Simulation summary

Compound  Space group  System  Method  Remark  Maximum zone-center phonon frequency (no LO-TO splitting) [cm-1]  observed
B2 cobalt aluminide  -  +2.25% [110] uniaxial strain, lateral dimensions fixed  EAM (force field)  without LO-TO splitting  378  -
wurtzite zinc sulfide  No. 186  (0001) in-plane biaxial strain of +0.8%  DFT-PBEsol  without LO-TO splitting  336  unstrained ZnS (F-43m): highest zone-centre phonon = 277.5 cm⁻¹ (16 K, Raman scattering)